Calculated properties

Calculations on rhenium (space group P63/mmc) with GGA-PBE yield a mean density of states in a window of roughly ±0.2 eV centred on E_F of 0.732 states/eV per atom and an average v_F of 5.252 10⁵ m/s.

Calculations on SnSi2O6 (space group C222) (at 7.5 GPa) with PBE+D3(BJ) yield a computed band gap E_g of 3.35 eV.

Calculations on Si2CGe (space group R3m) with r²SCAN yield an enthalpy of formation of 0.34 eV/atom.

With PET-OMAD-S+D3(BJ) (machine-learned potential), we obtain for In2SeS (space group P-6m2) (uniaxial [11-20] strain of -1%) a volume per atom of 26.0 Å3/atom.

Calculations on Co4HfZrNi4 (space group Cmmm) with GGA-PBEsol yield an enthalpy of formation of -0.09 eV/atom.

Calculations on Au4AgPdSn2 (space group R3m) with PET-OMat-S (machine-learned potential) (remark: without LO-TO splitting) yield a highest-frequency Γ mode without LO–TO splitting of 127 cm^-1.

Calculations on orthorhombic gadolinium scandate (+3% equibiaxial strain in (001), other strain components zero) with rigid-ion Morse (force field) yield an energy relative to the unstrained structure of 24.37 meV/atom and a direction-averaged in-plane stress σ_ip (positive for tension) of 9.436 GPa.

Calculations on ZrSiC2 (space group P3m1) (P3m1 configuration, 25% heteroatomic pairs) with MACE-MPA-0 (machine-learned potential) yield a volume per atom of 13.4 Å3/atom.

With GGA-PBEsol, we obtain for molybdenum monocarbide (space group P63/mmc) a mean density of states in a window of roughly ±0.4 eV centred on E_F of 0.360 states/eV per atom.

With PBE+D2, we obtain for CoCl2 (space group C2/m) (remark: not the ground state) a magnetic moment per atom of 0.00 μB per atom.

With revPBE, we obtain for GaAl3 (space group C2/m) a volume per atom of 16.9 Å3/atom.

With r²SCAN, we obtain for Heusler Ni2MnIn a mean density of states in a window of roughly ±0.2 eV centred on E_F of 0.722 states/eV per atom, an average v_F of 4.300 10⁵ m/s, a spin polarisation in the vicinity of the Fermi level of -52.14 % and a maximum spin magnetic moment on a single atom of 3.811 Bohr magnetons. When it is measured, the ordered moment is 3.7 μB (for Mn, 15 K, XMCD).